Calculated properties

Compound & Space group & System & Method & Remark & Result & measured \\
\hline
trigonal BiNa3SbCl9 & P3m1 & - & GGA-PBEsol & - & harmonic average of the effective mass of holes over crystal directions 0.690 m_0 & - \\
trigonal Sn6Cu2Pd3Co & P-3m1 & under uniaxial strain of -3% in the [0001] direction & CHGNet 0.3.0 (machine-learned potential) & - & total energy per atom referenced to zero strain 3.070 meV/atom; σ_uniaxial (tensile > 0) -1.782 GPa & - \\
orthorhombic Ba3B2As4 & P212121 & ε_biax = -1% in the (010) plane & HSE06@PBE & - & computed band gap 1.85 eV & - \\
orthorhombic Ni3PtSi4 & Pmc21 & - & r2SCAN meta-GGA & - & E_form -0.52 eV atom⁻¹ & - \\
trigonal CdGeSb2Se5 & P3m1 & ε_biax = +0.5% in the (0001) plane & rev-vdW-DF2 & - & total energy per atom referenced to zero strain 0.312 meV/atom; mean in-plane normal stress in the tension-positive convention 0.440 GPa & - \\
CsRbSCl6 & P4/nmm & - & PET-MAD-S 1.6 (machine-learned potential) & - & E_form -1.24 eV atom⁻¹ & - \\
tetragonal hafnium oxide & - & ε_biax = -1% in the (110) plane & GLLB-SC & - & computed band gap 7.77 eV & unstrained HfO2 (monoclinic, P21/c): band gap = 5.54 eV (single crystal, optical measurement quoted from earlier work) \\
trigonal ordered HgS0.25Se0.75 & P3m1 & ε_biax = -1.2% in the (0001) plane & WC & - & computed band gap 0.00 eV & - \\
tetragonal ZnSn2CaO4 & P4mm & - & PBE+D3(BJ) & - & cell volume per atom 15.1 Å³ per atom & - \\
BaZrO2Se & P4/mmm & at 10 GPa & PET-MAD-S 1.6 (machine-learned potential) & - & frequency of the lowest Γ-point optical mode (negative values denote imaginary frequencies) -112.4 cm⁻¹ & - \\
trigonal HgCd2Se3 & P3m1 & - & DFT-LDA & doubtful & G_H 14.45 GPa; isotropic Young's modulus in the Voigt–Reuss–Hill (VRH) scheme 39.94 GPa; c11 80.83 GPa; c12 47.64 GPa; c13 41.14 GPa; c33 85.80 GPa & - \\
cubic ordered Mg0.5Cd0.5Ni2O4 & F-43m & - & GGA-PBE & - & DOS near E_F (about ±0.4 eV) 0.496 states/eV per atom; spin polarisation in the vicinity of the Fermi level 83.47 %; largest local magnetic moment (spin contribution) 0.752 Bohr magnetons & - \\